First-principles data

We ran PET-OMat-S (machine-learned potential) on Mg4BC in P3m1 and found that its atomic volume is 14.9 Å³ per atom.
We ran SevenNet-l3i5 (machine-learned potential) on O_P (site 3 of 4) in In5Ga2P4As3 in Cm (1 of 12 replaced) and found that its energy of substitution is -1.25 eV.
When a film with its surfaces parallel to the (100) planes of SrInAlTe4 (ca. 12 Å thick, in the ordered crystal's own setting, outermost Te sites occupied by Se) is calculated with PBEsol, the calculated Eg^dir is 1.386 eV.
When Ta_Y (next to 12 Si) in Y2RhSi3 in P63/mmc (1 of 8 replaced) is calculated with OFR2, the density of states N(E) averaged over approximately EF ± 0.4 eV is 0.308 states/eV per atom.
We ran r2SCAN on O_N (site 4 of 5) in Ti6Cr2C3N5 in P1 (1 of 10 replaced) and found that its density of states N(E) averaged over approximately EF ± 0.4 eV is 0.283 states/eV per atom, its spin polarization ratio near the Fermi energy is -21.08 %, its total spin moment per cell is 7.847 μB and its largest local spin magnetic moment μ_spin is 2.265 μB.
We ran PBEsol on the (1 0 0) facet of Y5PtS4 in I4/mmm (film thickness 5.9 Å) and found that its workfunction is 2.97 eV.
We ran LDA on neutral V_Pd in SrPd3CuB in P6/mmm (36-atom host supercell, chemical potentials taken from the elemental phases) (remark: doubtful: it includes the strain energy of another functional's geometry) and found that its ΔEf is 2.63 eV.
We ran MACE-MPA-0+D3(BJ) (machine-learned potential) on In7HgP4As4 in P1 (closely spaced dopants) (remark: doubtful: the cell, or its vacuum, may be too small for this result) and found that its E_int of the pair (< 0 for attraction) is 0.312 eV.
When Ga substituting for Sn (next to 2 Si and 2 Sn) in Sn2GeSi11 in P1 (1 in 4) is calculated with GAM (remark: doubtful: it includes the strain energy of another functional's geometry), the energy of substitution is -0.89 eV.
We ran HSE06 on LiCdInTeSe2 in P1 and found that its density is 4.921 g/cm³, its ⟨dNN⟩ is 2.607 Å, its unit-cell parameter a is 7.533 Å, its b is 7.535 Å, its c is 7.551 Å and its average distance from Se to its 4 nearest neighbors is 2.605 Å.
We ran r2SCAN on Nb_Sn in ordered Mg1.5Cd0.5SnO4 in C2/m (1 of 4 replaced) and found that its total spin moment per cell is 0.969 μB.
We ran r2SCAN+D3(BJ)-ATM on Ca2Zn7Ga in P-4m2 and found that its density of states N(E) averaged over approximately EF ± 0.4 eV is 0.389 states/eV per atom.
When KH2N in P21212 is calculated with PET-OMAD-S (machine-learned potential), the atomic volume is 12.5 Å³ per atom. Experimentally, KH2N (P21/m) has a volume of 13.86 Å³/atom (diffraction).
When neutral Co_Pt (site 4 of 4) in CoPt4Ni3Si8 in Pm (periodic cell with 32 atoms) is calculated with r2SCAN+rVV10, the density of states N(E) averaged over approximately EF ± 0.4 eV is 0.253 states/eV per atom.
When Al_Zn in Ti2Ir2Co2ZnGa in P-4m2 (1 of 4 replaced) is calculated with r2SCAN, the energy of substitution is -1.46 eV.
When Au2In in I4/mmm is calculated with r2SCAN+rVV10, the density of states N(E) averaged over approximately EF ± 0.4 eV is 0.308 states/eV per atom.